Simulation summary

PdSn4 [Ccce] was studied in PBE, where its volume equals 24.8 Å³ per atom. Experiment gives it a volume of 23.55 Å³/atom (diffraction).
Ca4Hf3ZrS12 [Pm] was studied in MACE-MPA-0 (machine-learned potential), where its formation energy equals -1.75 eV per atom.
Within HSE06@PBE, alpha-quartz SiO2 [P3221] is found to have a calculated band gap of 7.69 eV. Experimentally, it has an optical gap of 8.5 eV (the onset of absorption, not the exciton's peak, at 80 K, by optical absorption, on a single crystal).
Within PBEsol, Ti2NbTa2C5 [R3m] is found to have a lattice constant a of 3.108 Å and a lattice constant c of 37.94 Å.